SrMg2Sb2 (P-3m1) | DFT (r2SCAN) | V/N: 30 Å^3/atom [experimental value: volume 29.96 Å³/atom (diffraction)]
rock salt magnesium selenide (Fm-3m) | B3LYP | V/N: 21 Å^3/atom
Ta3S2 (I4/mmm) | r2SCAN+rVV10 | V/N: 17 Å^3/atom [experimental value: Ta3S2 (Aem2): volume 18.05 Å³/atom (diffraction)]
CuHgInTe3 (Cm) | HSE06+D3 | V/N: 30 Å^3/atom
YSc2Sb (P42/n) | r2SCAN+rVV10 | V/N: 26 Å^3/atom
LaGaSe2 (Pm) | DFT (r2SCAN) | V/N: 25 Å^3/atom
AgZn2AlTe4 (I-42m) | r2SCAN+rVV10 | V/N: 29 Å^3/atom
Ni8Al (I4/mmm) | DFT (r2SCAN) | V/N: 11 Å^3/atom
ordered Ta0.5Nb1.5Se (C2/m) | DFT (r2SCAN) | V/N: 19 Å^3/atom
Zr36VGe17N18 (P-6m2) | DFT (r2SCAN) | V/N: 16 Å^3/atom
Ca2Pt7InP3 (I-4m2) | DFT (r2SCAN) | V/N: 17 Å^3/atom
Y2Cu17 (R-3m) | DFT (r2SCAN) | V/N: 13 Å^3/atom